We ran r2SCAN on Cu₃LiO₂ [Ibam, No. 72] and found that its average volume per atom is 10.9 Å³ per atom.
When ilmenite-type silver bismuthate is calculated with r2SCAN+rVV10, the average volume per atom is 14.4 Å³ per atom. As measured, it has a volume of 14.81 Å³/atom (diffraction).
We ran vdW-DF-cx on InNbO3 [R-3] and found that its average volume per atom is 16.9 Å³ per atom.
We ran r2SCAN on SnLa₂CaO₆ [R3̄, No. 148] and found that its average volume per atom is 14.5 Å³ per atom.
When InHg₂LiTe₄ [I4̄2m, No. 121] is calculated with r2SCAN+rVV10, the average volume per atom is 33.6 Å³ per atom.
We ran r2SCAN on Sr(PF6)F [P4212] and found that its average volume per atom is 12.9 Å³ per atom.
When Nb₂SnCCl₂ [P3̄m1, No. 164] is calculated with PBEsol, the average volume per atom is 19.1 Å³ per atom.
We ran r2SCAN+rVV10 on phosphonium bromide [P4/nmm, No. 129] and found that its average volume per atom is 12.7 Å³ per atom.
When Cd₃Si₈C₈ [P3̄m1, No. 164] is calculated with r2SCAN, the average volume per atom is 12.2 Å³ per atom.
We ran r2SCAN+rVV10 on ordered CrSI₀.₅Cl₀.₅ [Pmm2, No. 25] and found that its average volume per atom is 22.8 Å³ per atom.
When CoLi₂O₃ [C2/m, No. 12] is calculated with r2SCAN+U, the average volume per atom is 8.0 Å³ per atom.
When palladium phosphide sulfide [Pbcn, No. 60] is calculated with r2SCAN+rVV10, the average volume per atom is 18.1 Å³ per atom.
When SrSn2As2 [R-3m] is calculated with r2SCAN, the average volume per atom is 28.0 Å³ per atom. As measured, it has a volume of 27.27 Å³/atom (diffraction).
We ran r2SCAN+rVV10 on rock-salt KCl [Fm-3m] and found that its average volume per atom is 30.3 Å³ per atom. As measured, it has a volume of 30.94 Å³/atom (diffraction).
We ran r2SCAN on CsF3 [Pa-3] and found that its average volume per atom is 24.1 Å³ per atom.
When Mg₆SrSi₄ [R3̄c, No. 167] is calculated with r2SCAN, the average volume per atom is 21.5 Å³ per atom.
We ran r2SCAN+rVV10 on Cs2AgCuO2 [C2/m] and found that its average volume per atom is 27.0 Å³ per atom.
We ran r2SCAN+rVV10 on LuNa₃F₆ [R3, No. 146] and found that its average volume per atom is 13.9 Å³ per atom.
We ran r2SCAN on SnPd₂Ca [Fm3̄m, No. 225] and found that its average volume per atom is 19.0 Å³ per atom.
We ran r2SCAN+rVV10 on ZnBa₂N₂ [I4/mmm, No. 139] and found that its average volume per atom is 22.1 Å³ per atom. Measurements on ZnBa2N2 (I4/mmm) find a volume of 22.51 Å³/atom (diffraction).
We ran r2SCAN+rVV10 on CdCrO4 [Pmn21] and found that its average volume per atom is 13.1 Å³ per atom. Experimentally, CdCrO4 (Cmcm) has a volume of 14.29 Å³/atom (diffraction).
We ran PBEsol on Au₂Sb₄Te₃ [P3̄m1, No. 164] and found that its average volume per atom is 26.4 Å³ per atom.
When HfPI [Pmmn, No. 59] is calculated with HSE06+D3, the average volume per atom is 27.0 Å³ per atom.
We ran HSE06 on GaAcO₃ [R3̄c, No. 167] and found that its average volume per atom is 12.2 Å³ per atom.
We ran r2SCAN on yttrium platinum antimonide [F4̄3m, No. 216] and found that its average volume per atom is 23.8 Å³ per atom. Measurements on it find a volume of 23.05 Å³/atom (diffraction).
We ran r2SCAN+rVV10 on ZnAg₂TeI₂ [P6₃mc, No. 186] and found that its average volume per atom is 32.0 Å³ per atom.
When barium hexafluoroplumbate [C2/m, No. 12] is calculated with r2SCAN+rVV10, the average volume per atom is 14.8 Å³ per atom. In experiments on BaPbF6 (R-3m), the volume is 15.08 Å³/atom (diffraction).
When PdNaH [P6̄m2, No. 187] is calculated with r2SCAN, the average volume per atom is 13.4 Å³ per atom.
When YCuPb [P63mc] is calculated with r2SCAN, the average volume per atom is 22.4 Å³ per atom.
When Sc2WC2N [P63/mmc] is calculated with r2SCAN, the average volume per atom is 11.2 Å³ per atom.
We ran r2SCAN on ZrTlRbCl₆ [F4̄3m, No. 216] and found that its average volume per atom is 28.9 Å³ per atom.
When LiSi2P3 [Imm2] is calculated with r2SCAN, the average volume per atom is 19.0 Å³ per atom.